First-principles data

We ran GGA-PBE on NbBeB [P-6m2] and found that its mean atomic volume is 10.1 Å^3/atom.
When Hg4AsCl4 [C2/m] is calculated with r2SCAN+rVV10, the mean atomic volume is 26.8 Å^3/atom.
Experimentally, K3Cu3P2 (R-3m) has a volume of 23.53 Å³/atom (diffraction). When K3Cu3P2 [R-3m] is calculated with HSE, the mean atomic volume is 23.9 Å^3/atom.
When MnCo2H3 [Pnma] is calculated with r²SCAN, the theoretical electronic band gap is 0.00 eV.
We ran GGA-PBE on Ti3As [Pm-3n] and found that its D_calc is 5.73 g/cm^3, its formation energy with respect to competing phases is 173 meV/atom, its energy of cohesion is 5.20 eV atom⁻¹ and its density of states at the Fermi level is 1.61 per eV per atom.
When RbInBr2 [R-3m] is calculated with r2SCAN+rVV10, the theoretical electronic band gap is 2.84 eV.
When NaCu3S3 [P-6m2] is calculated with r²SCAN, the theoretical electronic band gap is 0.00 eV.
We ran r²SCAN on V2B3 [Cmcm] and found that its D_calc is 5.42 g/cm^3, its formation energy with respect to competing phases is -3 meV/atom, its energy of cohesion is 6.43 eV atom⁻¹ and its density of states at the Fermi level is 0.39 per eV per atom.
Experiment gives ReO2 (Pbcn) a volume of 10.41 Å³/atom (diffraction). When ReO2 (rhenium dioxide) [Pbcn] is calculated with GGA-PBEsol, the mean atomic volume is 10.3 Å^3/atom.
We ran HSE on CuNiCr4S8 [F-43m] and found that its HSE06 band gap is 0.00 eV.
In experiments on BaTiS3 (quasi-1D hexagonal, P63cm), the band gap is 0.35 eV (polarised infrared transmission). When BaTiS3 [Cc] is calculated with HSE, the theoretical smallest direct band-gap energy E_g,dir is 0.59 eV.
When Zr2Pd2Sn [P42/mnm] is calculated with r²SCAN, the mean atomic volume is 19.2 Å^3/atom.